- NiAs-type magnesium telluride in P6₃/mmc, no. 194, compare: structure: DFT-PBEsol GGA-PBEsol atomic volume 25.77 Å³/atom, E_f (PBEsol) -0.843 eV per atom; vs lab value: MgTe (P63mc): volume 32.42 Å³/atom (diffraction); MgTe (wurtzite (B4), P63mc): formation enthalpy -208 kJ/mol (298 K)
- Y4MgIrSi2 in I4/mcm, (211) surface: DFT-r2SCAN work function Φ 2.96 eV
- sodium aluminium hydride in P2₁/c, no. 14: DFT-r2SCAN formation energy -0.19 eV per atom; vs lab value: NaAlH4 (I41/a): formation enthalpy -115.5 kJ/mol (298 K)
- Zn₄HfN₄ in C2/c, no. 15: r²SCAN+rVV10 V/N 12.9 Å³/atom
- Ca₃HfAu₄InBi₃ in P4̄3m, no. 215: DFT-r2SCAN formation energy -0.60 eV per atom
- Mo₃Mn (110) surface in P4/mmm, no. 123: DFT-r2SCAN surface formation energy 2.63 J/m²
- Mo₃N₄ in C2/m, no. 12: r²SCAN+rVV10 calculated band gap 0.00 eV
- GeIrF8 in P2/c: r²SCAN+rVV10 formation energy -2.07 eV per atom
- IrSbP in P2₁2₁2, no. 18: DFT-r2SCAN density ρ 10.22 g/cm^3, signed distance to the hull of all other phases (positive above) 62 meV/atom, crystal binding energy relative to isolated atoms 4.92 eV per atom
- AgUO4 in Cmmm: DFT-r2SCAN density ρ 8.16 g/cm^3, signed distance to the hull of all other phases (positive above) 36 meV/atom, crystal binding energy relative to isolated atoms 5.46 eV per atom
- SnS₃ in P3₁21, no. 152: r²SCAN+rVV10 formation energy -0.17 eV per atom
- ScAs3S6 in P3: r²SCAN+rVV10 calculated band gap 0.00 eV
- SiSe₃ in P2₁/c, no. 14: r²SCAN+rVV10 density ρ 4.10 g/cm^3, signed distance to the hull of all other phases (positive above) 51 meV/atom, crystal binding energy relative to isolated atoms 3.56 eV per atom
- ScNi₂Pd₄ in P2₁/m, no. 11: DFT-r2SCAN bulk modulus K 170 GPa
- CdSc₂S₄ in Imma, no. 74: DFT-r2SCAN density ρ 3.68 g/cm^3, crystal binding energy relative to isolated atoms 4.73 eV per atom
- MgCoPdO₃ in C2/c, no. 15: r²SCAN+U formation energy -1.63 eV per atom
- MgGeO₂(OH)₂ in P2₁, no. 4: HSE06+D3 formation energy -1.81 eV per atom
- Rh₂Sn₆Ge in Pmmn, no. 59: DFT-PBEsol V/N 22.9 Å³/atom
- CuAuO(SeO₃) in P1̄, no. 2: r²SCAN+rVV10 density ρ 7.22 g/cm^3, signed distance to the hull of all other phases (positive above) 78 meV/atom, crystal binding energy relative to isolated atoms 3.71 eV per atom
- Zn₅O₄ in R3̄m, no. 166: DFT-r2SCAN density ρ 6.71 g/cm^3, signed distance to the hull of all other phases (positive above) 157 meV/atom, crystal binding energy relative to isolated atoms 3.38 eV per atom, density of states at the Fermi level 0.03 per eV per atom
- Mg₃Ru₂In₅ in Pm, no. 6: DFT-r2SCAN density ρ 6.94 g/cm^3, signed distance to the hull of all other phases (positive above) 112 meV/atom, crystal binding energy relative to isolated atoms 3.05 eV per atom, density of states at the Fermi level 0.36 per eV per atom
- promethium bromide in R3̄, no. 148: r²SCAN+rVV10 (remark: 4f moments left out) magnetization M 0.00 μB per atom
- vanadium dihydride in I4/mmm, no. 139: DFT-r2SCAN V/N 6.6 Å³/atom; vs lab value: VH2 (Fm-3m): volume 6.49 Å³/atom (diffraction)
- HfInGa₂ in Pmm2, no. 25, no spin: DFT-r2SCAN calculated band gap 0.00 eV